Calculated properties

Formula	Symmetry	Case	Method	Calculated energy gap [eV]	experimental value
Hf3SnSe8	C2/m	-	LDA	0.0	-
WTi₃CN₃	P3m1, trigonal	+0.5% [11-20] uniaxial strain	GGA-PBEsol	0.0	-
MoSTe	-	two-dimensional crystal, uniaxial ε = +2% along the shortest lattice translation	LDA (VWN)	0.8	-
LaAlO₃ (LAO)	I4/mcm, tetragonal	-	PBE0@PBE	6.0	LaAlO3 (R-3c): band gap 5.6 eV (single crystal, optical measurement)
ZrSi₃C₄	P3m1, trigonal	-	HSE06@PBE	1.6	-
ordered Hf₀.₅Zr₀.₅GeO₄	C2/m, monoclinic	-	GGA-PBE	1.4	-
ordered Y₃Ga₀.₅Al₀.₅N₄	P3m1, trigonal	-	HSE06@PBE	2.1	-
willemite-II Si3N4	I-43d	+3% biaxial strain in the (111) plane, other dimensions held	GGA-PBEsol	3.4	unstrained Si3N4 (amorphous): band gap 5.0 eV (298 K)
lutetium bismuth aluminum oxide LuBiAl₂O₆	Fm-3m, cubic	pressure: 6 GPa	PBE0@PBE	4.8	-
ordered K₀.₅Li₀.₅BiO₃	R32, rhombohedral	pressure: 6 GPa	GGA-PBEsol	0.4	-
SnP	I4mm	-1% biaxial strain in the (001) plane	r²SCAN	0.0	-
ordered ZnSn₀.₅Si₀.₅O₃	R3, rhombohedral	-	LDA	2.1	-
ordered In₀.₅Ga₀.₅N	P3m1, trigonal	-1.5% [11-20] uniaxial strain	PBEsol+D3(BJ)	0.3	In0.5Ga0.5N (alloy, wurtzite, P63mc): band gap 1.75 eV (film, 295 K, optical absorption)
zirconium tantalum niobium nitride ZrTaNb₂N₄	R-3m, rhombohedral	pressure: 12 GPa	PBE+rVV10L	0.0	-
ordered Zr₀.₅Ti₀.₅S₂	P-4m2, tetragonal	pressure: 12 GPa	HSE06+D3(BJ)	0.6	-
TaCoIr	Imma	-	r²SCAN	0.0	-